PBE predicts that Al<sub>2</sub>Zn<sub>2</sub>Pu in I4/mmm has a mass per unit volume of 7.51 g/cm3, an energy relative to competing phases of 24 meV/atom, an E<sub>coh</sub> of 2.72 eV/atom and a DOS at E<sub>F</sub> of 1.66 per eV per atom.
HSE06 gives MnBaO<sub>2</sub> in Ima2 a computed energy gap of 2.74 eV.
r²SCAN+rVV10 gives WTaTe<sub>4</sub> in C2/m a mass per unit volume of 9.27 g/cm3, an energy relative to competing phases of 8 meV/atom, an E<sub>coh</sub> of 4.72 eV/atom and a DOS at E<sub>F</sub> of 0.36 per eV per atom.
r²SCAN+rVV10 gives MnOBr in P2<sub>1</sub>/m a V/N of 18.2 Å³/atom.
r2SCAN gives ReBiLaO<sub>5</sub> in C2/m (nonmagnetic calculation) a formation energy from the elements of -2.23 eV/atom.
r²SCAN+rVV10 predicts that SnClF in Pnma has a mass per unit volume of 4.16 g/cm3, an energy relative to competing phases of 28 meV/atom and an E<sub>coh</sub> of 3.72 eV/atom.
HSE06 predicts that Li<sub>2</sub>SiN<sub>2</sub> in P-3m1 has a computed direct band gap of 4.31 eV, a mass per unit volume of 3.00 g/cm3 and an energy relative to competing phases of 321 meV/atom.
HSE06 predicts that SiHCl3 in P63 has a computed energy gap of 7.43 eV.
r²SCAN+rVV10 predicts that HgCsCl<sub>3</sub> in P3<sub>1</sub>21 has a V/N of 30.8 Å³/atom. As measured, HgCsCl3 (P21/c) has a volume of 31.11 Å³/atom (diffraction).
PBE predicts that Pt<sub>4</sub>LaB<sub>4</sub> in P4<sub>2</sub>/n has a total magnetic moment per atom of 0.00 μB/atom.
r2SCAN gives WCr<sub>2</sub>O<sub>6</sub> in P-31m a formation energy from the elements of -2.37 eV/atom.
r2SCAN predicts that InBa<sub>3</sub>O<sub>4</sub>Cl in P-43m has a total magnetic moment per atom of 0.00 μB/atom.
HSE06 predicts that Rb5K3O4 in Pm has a computed energy gap of 3.46 eV.
r²SCAN fit to orders predicts that Mn2ScTaO6 in R3 (transition: Curie) has a Curie temperature T<sub>C</sub> in the mean-field approximation (energy-mapping method) of 135 K, a Weiss temperature θ from a fit to spin-configuration energies of -217 K and a magnon bandwidth from energy mapping of 15 meV.
r²SCAN+rVV10 gives W<sub>2</sub>KrTe<sub>4</sub> in P-3m1 a Debye sound velocity of 1.39 km s⁻¹, a fastest elastic wave speed in any crystal direction of 3.74 km s⁻¹, a slowest speed of sound in any crystal direction of 0.82 km s⁻¹, a polycrystalline acoustic impedance of 21.1 MRayl and a κ<sub>min</sub> (Cahill, 300 K) of 0.33 W/m·K.
r2SCAN gives PbTh in I4<sub>1</sub>/amd a formation energy from the elements of -0.35 eV/atom.